Measurements on unstrained ThTi2O6 (brannerite (monoclinic), C2/m) find a highest zone-centre phonon of 765 cm⁻¹ (ceramic, Raman spectroscopy). Within DFT (PBEsol), monoclinic thorium titanate [C2/c] (+1% [010] uniaxial strain, lateral dimensions fixed) (remark: without LO-TO splitting) is found to have a top zone-centre optical mode of 715 1/cm.
trigonal AlGaInAs3 [P3m1] was studied in PET-OMat-S (machine-learned potential) (remark: without LO-TO splitting), where its top zone-centre optical mode equals 345 1/cm.
trigonal Zn2MgO3 [P3m1] was studied in rigid-ion Morse (force field) (remark: without LO-TO splitting), where its top zone-centre optical mode equals 694 1/cm.
Within PET-OMAD-S (machine-learned potential), cubic ordered InSb0.75P0.25 [P-43m] (remark: without LO-TO splitting) is found to have a top zone-centre optical mode of 277 1/cm.
Within DFT (PBE), rhombohedral cesium hexafluoroantimonate [R-3] (remark: without LO-TO splitting) is found to have a top zone-centre optical mode of 565 1/cm.
L21 AlFe2V was studied in DFT-LDA (remark: without LO-TO splitting), where its top zone-centre optical mode equals 397 1/cm.
As measured, MgSiN2 (Pna21) has a highest zone-centre phonon of 1026 cm⁻¹ (wurtzite-derived orthorhombic, powder, Raman). Within DFT (r2SCAN), orthorhombic magnesium silicon nitride [Pna21] (remark: without LO-TO splitting) is found to have a top zone-centre optical mode of 968 1/cm.
Within DFT (PBE), HfGeO4 [Cmmm] (on the lattice of HfSiO4) (remark: without LO-TO splitting) is found to have a top zone-centre optical mode of 879 1/cm.
Ti2TaNi6Pt3 [Pmm2] was studied in PET-OMat-S (machine-learned potential) (remark: without LO-TO splitting), where its top zone-centre optical mode equals 284 1/cm.
Within DFT (PBE), trigonal GaInCu2O4 [P-3m1] (remark: without LO-TO splitting) is found to have a top zone-centre optical mode of 699 1/cm.
Experiment gives Cu2O (Pn-3m) a highest zone-centre phonon of 79 meV (Γ4- (Γ15-) mode). Within PW91, cuprite cuprous oxide (remark: without LO-TO splitting) is found to have a top zone-centre optical mode of 614 1/cm.
1H-AlCaSi ((0001)-plane biaxial strain: +1.5%, cell clamped out of plane) was studied in MACE-MPA-0 (machine-learned potential) (remark: without LO-TO splitting), where its top zone-centre optical mode equals 399 1/cm.